Calculated properties

ZnAlBO4 (I-4), +1.6% biaxial strain in the (001) plane by DFT (r2SCAN) -> static dielectric constant 7
Mg2Cu6C (Fm-3m) by rev-vdW-DF2 -> V/N 13 Å3/atom
SrCaBi₃ (C2/c, No. 15) by MACE-MPA-0 (machine-learned potential) -> Hill shear modulus 14.45 GPa, Young's modulus (Voigt–Reuss–Hill average) 38.29 GPa, highest phonon frequency at q = 0 for the cell used in the calculation 131.6 cm^-1, enthalpy of mixing ΔH_mix from the Immm end members Ca₂Bi₃ and Sr₂Bi₃ 7.159 meV per atom, Poisson's ratio (Hill) 0.325, polycrystalline longitudinal sound velocity 2.808 km s⁻¹
K4H4TeSSe2 (Cm) by DFT (r2SCAN) -> average distance from the K site to its first coordination shell 3.368 Å
CaSnS₂ (P4/mmm, No. 123), +3% (001) biaxial strain by optB88-vdW -> V/N 25 Å3/atom
MoRhNi (P63/mmc), on the lattice of TaRhNi by hybrid DFT (HSE06) -> density of states N(E) averaged over approximately EF ± 0.2 eV 0.539 states/eV per atom, electron spin polarization in an energy window around EF 19.35 %, largest local spin magnetic moment μ_spin 0.703 μB
tellurium trioxide (R3̄c, No. 167), -3% (0001) biaxial strain by TM -> V/N 11 Å3/atom; vs experimental value: unstrained TeO3 (R-3c): volume = 11.27 Å³/atom (diffraction)
nickel germanide (P4/nmm, No. 129), -3% (110) biaxial strain by MS2 -> calculated band gap 0.0 eV